DFT results

| Crystal | Symmetry | System | Theory | Remark | Result | experiment |
|---|---|---|---|---|---|---|
| Ba2N2C2S2ICl | Pm | - | revPBE | doubtful | hole conductivity effective mass (directional harmonic mean) 1.271 m_0 | - |
| ordered PbSe0.5Te0.5 | C2/m, monoclinic | - | PBEsol | - | volume per atom 30.7 Å³ per atom | - |
| Sr3CaZn2W2O12 | P1, triclinic | - | LDA | - | ρ_calc 6.933 g cm⁻³; mean NN distance 2.032 Å; cell parameter a 5.506 Å; lattice parameter b 5.548 Å; unit-cell edge length c 7.788 Å; mean nearest-neighbour (NN) distance of strontium for a coordination number of 8 2.601 Å | - |
| Mg6CdZnO8 | P4/mmm | N substituting for O (next to 6 Mg), 1 in 16 | PBE+D3(BJ) | doubtful: the moment doesn't fit the electron count, so bands are partly filled on this k-mesh | net spin magnetic moment per cell 0.775 μB; highest spin magnetic moment among all atomic sites 0.360 μB | - |
| Ir3Te4Se4 | P-1, triclinic | neutral Se_i defect, 33-atom supercell, elemental reference states | PBEsol | - | E_f 2.61 eV | - |
| rock salt NaBr | Fm-3m, cubic | Cl_Br defect, site fraction 1/16 | HSE06@PBE | - | computed widest band gap in the vicinity of the Fermi level 5.181 eV; computed highest occupied to lowest unoccupied eigenvalue gap 5.181 eV | undoped NaBr (rock-salt, Fm-3m): band gap = 7.5 eV (approximate) |
| Ti5NbN6 | C2/m, monoclinic | - | PET-MAD-S 1.6 (machine-learned potential) | - | volume per atom 9.7 Å³ per atom | - |
| ordered Sn0.5Ge0.5O2 | Cmmm, orthorhombic | (010) slab, film 9.8 angstroms in thickness | r2SCAN | doubtful: it includes the strain energy of another functional's geometry | specific surface energy 1.38 J/m2 | - |
| CrI3 | - | sheet | vdW-DF2 | - | magnetic moment 0.75 μ_B/atom | - |
| α-MgH2 | P42/mnm | (001) surface, 4.5 Å film | r2SCAN | - | electron affinity χ 1.55 eV | - |
| tetragonal TlInTe2 | - | - | PBE | doubtful | orientationally averaged electronic relative permittivity ε_r,∞ 12.49; n_∞ (orientational average) 3.534 | - |
| delta-HfN | - | (001) slab, film 11.3 angstroms in thickness | PBE | - | electron work function 2.31 eV | HfN (Fm-3m): work function = 3.7 eV |
| WMoS2Te2 | Pm, monoclinic | sheet, layer count 2 | PBE+D3(BJ) | - | mean NN distance 2.527 Å; vertical height h between the lowest and highest atoms 9.915 Å; average layer-to-layer distance 6.449 Å | - |
| ordered In0.5Ga0.5N | Cm, monoclinic | (010) slab, film 6.7 angstroms in thickness | RPBE | doubtful: it includes the strain energy of another functional's geometry | specific surface energy 1.36 J/m2 | - |
| trogtalite (CoSe2) | - | - | PBE | - | magnetic moment 0.27 μ_B/atom | - |
| diamond cubic Si | Fd-3m | - | PBEsol | - | aggregate compressional wave velocity V_P 8.701 km s⁻¹; transverse acoustic velocity v_T in polycrystalline form 5.149 km s⁻¹; Debye temperature derived from elastic moduli 624.8 K | longitudinal speed of sound = 8433 m/s, or 8.433 km/s (diamond structure), transverse speed of sound = 5.84 km/s (approximate, anisotropic), Debye temperature = 645 K (cubic, single crystal) |
| TlGaPAs | R3m, rhombohedral | (11-20) slab, film 6.2 angstroms in thickness | PBE+D3(BJ) | - | electron affinity χ 4.57 eV | - |
| Al2NP | P3m1 | (11-20) surface, 7.0 Å film | HSE06 | - | electron affinity χ 3.41 eV | - |
| Mg2Zn2Si4P5N3 | P1, triclinic | - | LDA | doubtful: it includes the strain energy of another functional's geometry | enthalpy of formation -0.60 eV/atom | - |
| ordered GaSe0.5S0.5 | P-3m1, trigonal | sheet, layer count 3 | PBE+D3(BJ) | doubtful | VBM depth below vacuum 5.68 eV | - |
| ZrPtS2Se2 | P-3m1, trigonal | Sb_Se defect (next to 3 Zr), site fraction 1/16 | r2SCAN | - | density of states within about 0.4 eV of the Fermi energy 0.137 states/eV per atom | - |
| InGa3As2Sb2 | P3m1, trigonal | Al_Ga defect (site 3 of 3), biaxial ε_∥ = +1.6% on (0001), doping level 1/12 | HSEsol | - | computed highest occupied to lowest unoccupied eigenvalue gap 0.000 eV | - |
| beta-Sn | I41/amd, tetragonal | (110) slab, film 4.1 angstroms in thickness | LDA (VWN) | - | computed VBM–CBM gap 0.00 eV | bulk Sn (I41/amd): band gap = 0 eV (a metal, no gap) |
| ordered Mg0.5Zn0.5O | P-4m2, tetragonal | - | PBE | - | ρ_calc 4.125 g cm⁻³; mean NN distance 1.991 Å; mean nearest-neighbour (NN) distance of zinc for a coordination number of 4 2.007 Å; mean nearest-neighbour (NN) distance of magnesium for a coordination number of 4 1.986 Å | - |